Task: estimate the r2SCAN meta-GGA result for orthorhombic Zr5YN8 [Pmn21].
Answer: computed band gap Eg 0.00 eV

Task: estimate the r2SCAN meta-GGA result for Ni2RuWRe2O11F [P-1].
Answer: net magnetization 0.00 μ_B/atom

Q: What does r2SCAN meta-GGA give for monoclinic RuFe23TeS47 [Pm]?
A: The formation energy is -0.49 eV atom⁻¹.

Q: What does r²SCAN+rVV10 give for tetragonal Cd3Cs2S4 [P42/mcm]?
A: The volume is 28.8 Å^3/atom.

Task: estimate the r2SCAN meta-GGA result for tetragonal Ir2FeMg2 [P4/nmm].
Answer: highest magnetic moment on any atom 3.20 μB, μ0M 0.00 T, spin polarization ratio at the Fermi energy (absolute value) 0.00 % and energy of the lowest non-ferromagnetic order relative to the ferromagnetic state -4 meV per magnetic atom

Task: estimate the r2SCAN meta-GGA result for CaPtSn [Pnma].
Answer: density ρ 8.75 g/cm^3, decomposition energy ΔEd (compound minus competing phases) -81 meV atom⁻¹, E_coh per atom 4.68 eV atom⁻¹ and Fermi-level density of states 0.38 per eV per atom

Task: estimate the HSE06 hybrid DFT result for orthorhombic ordered CuGa0.5Al0.5O2 [Pbcn].
Answer: volume 10.5 Å^3/atom

Task: estimate the HSE06 hybrid DFT result for tetragonal ordered LuScGa0.25Al1.75O6 [I41/a].
Answer: optical permittivity ε_opt 3.53, lowest zone-center optical phonon frequency 41 cm-1 and highest zone-centre vibrational frequency including the LO shift 868 cm-1

In experiments on Y2O3 (Ia-3), the volume is 14.87 Å³/atom (diffraction).
Q: What does r²SCAN0 give for cubic Y2O3?
A: The volume is 14.8 Å^3/atom.

Task: estimate the r2SCAN meta-GGA result for tetragonal La3Sb2Se3 [I4/mmm].
Answer: formation energy -1.89 eV atom⁻¹

Q: What does r²SCAN+rVV10 give for interstitial H in TbSbTe [P4/nmm] (remark: 4f moments left out)?
A: The Δμ_tot of the cell upon incorporation of a single H atom is 0.00 μB.

Q: What does r2SCAN meta-GGA give for trigonal Ga2V2C [P-3m1]?
A: The volume is 12.8 Å^3/atom.

Task: estimate the r²SCAN, harmonic result for hexagonal Ga2La [P6/mmm].
Answer: r2SCAN wavenumber of the lowest Γ-point optical phonon (negative when imaginary) 60 cm-1, largest vibrational wavenumber at the Brillouin-zone centre (r2SCAN, LO shift omitted) 246 cm-1, lowest wavenumber of the cell-doubling phonons calculated with r2SCAN (negative if imaginary) 36 cm-1, r2SCAN imaginary soft-mode frequency (most negative value, 0 if none) 0 cm-1, highest phonon frequency calculated with r2SCAN 247 cm-1 and phonon DOS centroid (r2SCAN) 128 cm-1

Q: What does r2SCAN meta-GGA give for the tetragonal Ru3Si4(102) surface [I4122]?
A: The surface energy γ is 1.34 J m-2.

Q: What does RPBE give for the monoclinic CoFeSi2(100) surface [P21]?
A: The H adsorption energy (RPBE) is 0.01 eV, the Cl adsorption energy (RPBE) is -0.65 eV and the RPBE adsorption energy of H relative to that of Cl is 0.66 eV.

Q: What does r2SCAN meta-GGA give for monoclinic Zr16Ge16Sb5As2Te9 [P2]?
A: The computed band gap Eg is 0.00 eV.